First-principles data

We ran PBEsol on HgPbSSe (space group #6) and found that its PbHgS2–PbHgSe2 mixing energy (P3m1 endmembers as reference) is 4.225 meV/atom.
When the Si_{Ge} defect (next to 2 Ge, 5 Hf and 4 Mo) in Ge6Hf5Mo5 (space group #150) (1 in 12) is calculated with PET-OMAD-S (machine-learned potential), the substitution energy E_sub is -0.43 eV.
When Al2Ga2P3Sb (space group #156) is calculated with SOGGA, the formation energy is -0.28 eV atom⁻¹.
We ran r2SCAN on the (11-20) surface of FrZnBi (space group P-6m2) (11.7 Å film) and found that its avg. NN distance r_NN is 3.054 angstrom, its film thickness (nucleus to nucleus) is 10.08 angstrom and its separation of the closest pair of atoms is 2.576 angstrom.
When Bi4La2SbY3 (space group #44) is calculated with SCAN (remark: doubtful: it includes the strain energy of another functional's geometry), the formation energy is -1.18 eV atom⁻¹.
We ran r2SCAN on weberite-type Ag2O7Te2 and found that its length of lattice vector a is 7.291 angstrom, its unit-cell parameter b is 10.22 angstrom, its length of lattice vector c is 7.568 angstrom, its theoretical density is 6.866 g/cm³, its avg. NN distance r_NN is 1.992 angstrom and its mean separation ⟨d⟩ between silver and its 2 closest neighbors is 2.401 angstrom. Measurements on it find a = 7.266, b = 10.143, c = 7.602 Å (on the paper's own axes).
We ran MS0 on the (101) surface of CrRu5Si4 (space group P4/mmm) (8.5 Å film) (remark: not the ground state; doubtful) and found that its E_vac − E_F is 4.30 eV.
We ran EAM (force field) on CoCu3 (space group #187) (remark: without LO-TO splitting) and found that its maximum zone-center phonon frequency (no LO-TO splitting) is 278 cm⁻¹.
When the (100) facet of CuLi5O4 (space group #2) (6.6 Å film) is calculated with PBEsol, the surface formation energy is 0.59 J/m².
When the Ag_{Mo} defect in wolframite-type MgMoO4 (12.5% Ag) is calculated with r2SCAN, the length of lattice vector a is 4.676 angstrom, the unit-cell parameter b is 5.683 angstrom, the length of lattice vector c is 4.933 angstrom, the ⟨d⟩ from the doped site to its 4 NNs is 1.980 angstrom and the volumetric strain based on volume per atom is 0.400 %.
When the (110) facet of ordered RuGe0.5Sn0.5 (space group #123) (4.4 Å film) is calculated with PBEsol, the E_vac − E_F is 4.75 eV.
We ran PBEsol on Ba6GeO2Sn (space group #225) and found that its shear modulus (VRH average) is 27.94 GPa, its polycrystalline Young's modulus (Hill) is 68.44 GPa, its Poisson's ratio ν_H in the Hill approximation is 0.225, its longitudinal wave velocity of the polycrystalline aggregate is 3.753 km s⁻¹, its transverse wave speed c_T in a polycrystalline solid is 2.236 km s⁻¹ and its θ_D^el is 234.3 K.